Computed values

- CaCo5 [P6/mmm]: SevenNet-l3i5 (machine-learned potential) single-crystal elastic constant C44 44.03 GPa, Poisson's ratio (Voigt–Reuss–Hill average) 0.358, polycrystalline longitudinal sound velocity 5.074 km s⁻¹, shear sound speed (polycrystalline) 2.385 km s⁻¹, Debye characteristic temperature from elastic data 331.6 K
- NbCo₂Sb [Fm3̄m]: SCAN volume 14.7 Å3/atom
- LaBiO₂Te [P2₁/m]: GGA-PBEsol median photon energy hν for optical transitions 4.007 eV
- orthorhombic BaCu₂Se₂: DFT-LDA volume 20.3 Å3/atom; vs lab value: volume = 21.75 Å³/atom (diffraction)
- TiTa₂Nb₆ [P3̄1m]: SevenNet-0 (machine-learned potential) VRH shear modulus G 7.78 GPa, E_Hill 22.95 GPa, single-crystal elastic constant C11 172.9 GPa, single-crystal elastic constant C12 154.2 GPa, single-crystal elastic constant C13 170.0 GPa, single-crystal elastic constant C33 179.8 GPa
- PtIr₃Al₄ [Im3̄m]: GGA-PBEsol (remark: without LO-TO splitting) ω_max(Γ) 326 cm-1
- Cu2CoSn [F-43m], on the lattice of Au2CoSn: HISS calculated band gap 0.00 eV
- Sr₂Ca₂AsBiO [I4mm], +3% biaxial strain parallel to (110): r2SCAN meta-GGA strong-absorption edge at α = 10 × 10⁴ cm⁻¹ 2.257 eV, 589 nm reflectivity 30.02 %, index of refraction at 589 nm 3.394, index of refraction at 193 nm 1.243, Im(ñ) at 193 nm 1.685
- Al₃As₂Sb [P3̄m1]: HSE06 hybrid DFT (remark: doubtful: it includes the strain energy of another functional's geometry) enthalpy of formation -0.20 eV/atom
- K₂Zn₂STeSe [Cm]: PBEsol0 calculated Eg^dir 3.235 eV
- Fe₃GeTe₂ [P6₃/mmc]: OFR2 magnetization M 1.12 μB/atom; vs lab value: saturation moment per atom = 0.7391 μB (2 K, vibrating-sample magnetometry)
- MoCrIr₆ [P4/mmm], -3% axial strain in the [100] direction: PET-OMat-S (machine-learned potential) elastic strain energy 22.77 meV atom⁻¹, uniaxial stress (tension positive) -17.61 GPa
- SrBi₂S₄ [R3̄m]: rev-vdW-DF2 single-crystal elastic constant C33 41.93 GPa, single-crystal elastic constant C44 24.38 GPa, Poisson's ratio (Voigt–Reuss–Hill average) 0.242
- Pb5Zn2Se3Te4 [Imm2]: r2SCAN meta-GGA calculated Eg^dir 0.554 eV
- LiFeC₂O₆ [R3̄]: GGA-PBEsol (remark: not the ground state; doubtful) hole conductivity effective mass (directional harmonic mean) 2.772 m_e
- FeCoPd4Mn10 [C2/m]: PET-OMat-S (machine-learned potential) volume 13.3 Å3/atom
- FeNi₉Li₂ [P4/mmm], same cell size and shape as FeNi₉Cu₂: r2SCAN meta-GGA mean density of states in a window of roughly ±0.4 eV centred on EF 0.738 states/eV per atom, DOS spin polarization near EF -62.68 %, maximum atom-resolved spin moment 3.118 μ_B
- Mg2SbAs3 [Cmc21], at 2 GPa: MACE-MPA-0 (machine-learned potential) volume 27.4 Å3/atom
- Ca₄Ni₄AlCd [Pmmm]: PET-OMat-S (machine-learned potential) VRH shear modulus G 26.69 GPa, E_Hill 68.77 GPa, Poisson's ratio (Voigt–Reuss–Hill average) 0.288, polycrystalline longitudinal sound velocity 4.541 km s⁻¹, shear sound speed (polycrystalline) 2.477 km s⁻¹, Debye characteristic temperature from elastic data 301.0 K
- Nb₅In₃ [Cmmm], same cell size and shape as Hf₅In₃: PET-OMAD-S (machine-learned potential) VRH shear modulus G 24.10 GPa, E_Hill 66.08 GPa, Poisson's ratio (Voigt–Reuss–Hill average) 0.371, polycrystalline longitudinal sound velocity 3.841 km s⁻¹, shear sound speed (polycrystalline) 1.739 km s⁻¹, Debye characteristic temperature from elastic data 211.4 K
- La4In5Te13 [Pbam]: SevenNet-0 (machine-learned potential) VRH shear modulus G 12.58 GPa, E_Hill 34.12 GPa, Poisson's ratio (Voigt–Reuss–Hill average) 0.356, polycrystalline longitudinal sound velocity 3.032 km s⁻¹, shear sound speed (polycrystalline) 1.432 km s⁻¹, Debye characteristic temperature from elastic data 147.6 K
- Pd₃Cu₇ [C2/m]: MACE-MPA-0 (machine-learned potential) (remark: without LO-TO splitting) ω_max(Γ) 225 cm-1
- Y2HfTiZn12 [P-6m2]: OFR2 mean density of states in a window of roughly ±0.4 eV centred on EF 0.469 states/eV per atom
- Al₄CN₂Se [I4̄2m]: GGA-PBEsol enthalpy of formation -0.77 eV/atom